DFT results

Q: What does DFT-HSE06 give for a neutral Ga-on-Ti antisite in monoclinic Ga2Ti2O7 (No. 14) (44-atom simulation cell, with respect to the elemental phases) (remark: doubtful: it includes the strain energy of another functional's geometry)?
A: The formation enthalpy is 6.35 eV.

Q: What does r²SCAN+rVV10 give for monoclinic Co3Se4O10Cl2 (No. 12)?
A: The largest local magnetic moment (spin contribution) is 2.638 μ_B.

Task: estimate the PET-OMat-S (machine-learned potential) result for the (100) surface of Pt4Cu5 (I4/mmm) (7.9 Å film).
Answer: surface energy per unit area 1.86 J m⁻²

Q: What does r²SCAN+rVV10 give for monoclinic Sc2V3O8 (No. 12) (remark: doubtful: it includes the strain energy of another functional's geometry)?
A: The ΔHf is -3.17 eV per atom.

Q: What does DFT (LDA) give for Co at the Ni position in triclinic ScNi2Zn10 (No. 2) (sublattice concentration 1/4) (remark: doubtful: it includes the strain energy of another functional's geometry)?
A: The substitution energy E_sub is 0.54 eV.

Task: estimate the DFT-r2SCAN result for a neutral Te-on-Pd antisite (site 1 of 5) in CrPd14Te (P4/mmm) (32-atom cell) (remark: doubtful).
Answer: total spin moment ms of the cell 6.132 μ_B

Q: What does DFT-HSE06 give for the monoclinic AuTe2Cl (010) surface (No. 8) (t_film = 4.0 Å) (remark: doubtful)?
A: The calculated electronic band gap is 0.88 eV.

Task: estimate the r²SCAN+D4 result for As at the N position in monoclinic GaAlNSb (No. 9) (sublattice concentration 1/8) (remark: doubtful: it includes the strain energy of another functional's geometry).
Answer: substitution energy E_sub 0.68 eV

Task: estimate the BEEF-vdW result for tetragonal MgY3Ag4 (No. 123).
Answer: electronic DOS in a window of about ±0.4 eV centered on the Fermi energy 0.797 states/eV per atom

Task: estimate the DFT-r2SCAN result for a neutral O vacancy (site 2 of 3) in orthorhombic MgSO4 (No. 31) (24-atom simulation cell, with respect to the elemental phases).
Answer: formation enthalpy 2.91 eV

Task: estimate the LDA (VWN) result for GeBi4Te7 (P-3m1).
Answer: calculated maximum bandgap in the neighbourhood of the Fermi energy 0.488 eV and calculated E_LUMO − E_HOMO 0.488 eV
Experiment gives GeBi4Te7 (P-3m1) a band gap of 0.17 eV (layered, alternating Bi2Te3 quintuple and GeBi2Te4 septuple layers, PbBi4Te7 type, single crystal, 23 K, ARPES).

Q: What does DFT-r2SCAN give for a neutral Cu vacancy in DyFe4Cu3O12 (Im-3) (40-atom cell)?
A: The electronic DOS in a window of about ±0.4 eV centered on the Fermi energy is 0.357 states/eV per atom, the DOS spin polarization near EF is -29.65 %, the total spin moment ms of the cell is 35.12 μ_B and the largest local magnetic moment (spin contribution) is 4.865 μ_B.

Q: What does DFT-r2SCAN give for a neutral Pd vacancy (site 4 of 7) in orthorhombic Pd13Ag3 (No. 38) (32-atom simulation cell)?
A: The average nearest-neighbor outward relaxation at the defect site is -0.040 Å and the max. displacement of host atoms is 0.079 Å.

Task: estimate the DFT-HSE06 result for a film, in (100) orientation, of Ca3Mg2Al7 (thickness t ≈ 14 Å (ordered-cell indices)) (remark: doubtful: a label or description may not fit the structure that was computed).
Answer: electron work function 3.39 eV

Q: What does TM give for a 2D sheet of monoclinic Sc2BiSbTe6 (No. 6) (2 monolayers) (remark: doubtful)?
A: The electron affinity (EA) is 3.43 eV.

Task: estimate the DFT-PBEsol result for the (10-10) surface of Ca3Ag3As2Sb (P-62m) (6.2 Å film).
Answer: surface energy per unit area 1.03 J m⁻²

Q: What does DFT-HSE06 give for monoclinic InBiO4 (No. 13)?
A: The calculated maximum bandgap in the neighbourhood of the Fermi energy is 1.291 eV and the calculated E_LUMO − E_HOMO is 1.291 eV.

Q: What does r²SCAN+SOC give for the (10-10) surface of TiNb2Ru3 (P-3m1) (7.6 Å film)?
A: The surface energy per unit area is 2.43 J m⁻².

Q: What does DFT-PBEsol give for tetragonal Sc2Pd2Pb (No. 127)?
A: The ΔHf is -0.80 eV per atom.

Q: What does r²SCAN+D3(BJ) give for a neutral Sc vacancy (site 1 of 3) in monoclinic Sc5S7 (No. 12) (36-atom cell, Sc-rich growth conditions)?
A: The formation enthalpy is 4.35 eV.

Q: What does DFT-HSE06 give for a neutral Te vacancy in La2NTe (Cccm) (32-atom cell, from the pure elements) (remark: doubtful: it includes the strain energy of another functional's geometry)?
A: The formation enthalpy is 3.64 eV.

Task: estimate the r²SCAN+rVV10 result for the (001) surface of LiCrGe2O6 (C2/c) (10.2 Å film).
Answer: VBM depth below vacuum 6.13 eV

Q: What does HISS give for the orthorhombic ScAgGa (100) surface (No. 71) (t_film = 6.7 Å)?
A: The electronic DOS in a window of about ±0.2 eV centered on the Fermi energy is 0.645 states/eV per atom.

Q: What does HISS give for a neutral I-on-Br antisite in a sheet of AcFBrI (36-atom simulation cell) (remark: doubtful)?
A: The electron affinity (EA) is 2.69 eV.

Q: What does DFT-PBEsol give for the NaCl-type InSe (001) surface (t_film = 14.5 Å)?
A: The electron work function is 4.25 eV.
Experiment gives InSe (R3m) a work function of 4.5 eV ((001) face, XPS secondary-electron cutoff).

Task: estimate the DFT-PBEsol result for orthorhombic Ag2RhAu (No. 65).
Answer: electronic DOS in a window of about ±0.4 eV centered on the Fermi energy 0.827 states/eV per atom, DOS spin polarization near EF -15.95 %, modulus of rigidity (Hill average) 44.38 GPa, Hill-averaged Young's modulus 122.1 GPa, largest local magnetic moment (spin contribution) 0.445 μ_B and Voigt-Reuss-Hill Poisson ratio ν_VRH 0.375

Q: What does r²SCAN+SOC give for tetragonal BaCuAs (No. 109) (remark: doubtful: it includes the strain energy of another functional's geometry)?
A: The ΔHf is -0.86 eV per atom.

Task: estimate the DFT-r2SCAN result for the pseudo-scheelite CsO4I (001) surface (t_film = 21.6 Å).
Answer: surface energy per unit area 0.12 J m⁻²

Task: estimate the DFT-r2SCAN result for the tetragonal HfTi2Ge2 (100) surface (No. 127) (t_film = 10.4 Å).
Answer: surface energy per unit area 2.27 J m⁻²

Task: estimate the DFT-HSE06 result for the tetragonal Na2TlPO4 (100) surface (No. 121) (t_film = 5.6 Å).
Answer: VBM depth below vacuum 6.36 eV

Task: estimate the DFT-r2SCAN result for a (11-20) film of FrZnBi (about 9 Å thick).
Answer: VBM depth below vacuum 3.39 eV

Q: What does DFT-r2SCAN give for a neutral Ir-on-Pd antisite in IrRhPd (P-3m1) (54-atom cell, from the pure elements)?
A: The formation enthalpy is 0.40 eV.